First-principles data

| formula | space group | system | method | computed band gap E_g [eV] | lab value |
|---|---|---|---|---|---|
| triclinic C9H8BrNO2 | #2 | P = 8 GPa | r2SCAN+D3(BJ) | 1.41 | - |
| hexagonal Zr5Sb4 | #193 | biaxially strained by -2% in the (11-20) plane | DFT (r2SCAN) | 0.00 | - |
| tetragonal AuInGeSe4 | #82 | - | hybrid DFT (HSE06) | 1.43 | - |
| tetragonal Tl2MnSnTe4 | #121 | biaxially strained by -1% in the (001) plane | GW (G₀W₀@r2SCAN) | 0.99 | - |
| C18Br6 | Fdd2 | at 4.5 GPa | evGW@r2SCAN | 2.31 | - |
| Fr3Rb2AgSbP | R3m | - | hybrid DFT (HSE06) | 1.13 | - |
| orthorhombic Cl | #64 | P = 6 GPa | r2SCAN+D3(BJ) | 2.55 | - |
| cubic SbSe2 | #205 | - | HSE12 | 0.00 | - |
| SnSe | P-6m2 | - | HSE12s | 0.00 | SnSe (orthorhombic GeS type, Pnma): band gap 0.9 eV |
| tetragonal CrPt7 | #139 | - | N12 | 0.00 | - |
| Ga2Si2O7 | C2/m | -3.6% uniaxial strain along [001], other dimensions held | GLLB-SC | 6.69 | - |
| rhombohedral Pb2Sn2MgS5 | #160 | - | vdW-DF-cx | 0.00 | - |
| antiperovskite Ca3SnO | #221 | biaxially strained by +0.75% in the (110) plane | PBE0 | 1.09 | - |
| orthorhombic La4ZnAg5 | #38 | - | hybrid DFT (HSE06) | 0.00 | - |
| HfMgTi2Sb2 | I4mm | - | hybrid DFT (HSE06) | 0.00 | - |
| rhombohedral In6GaSb7 | #146 | - | mBJ | 0.34 | - |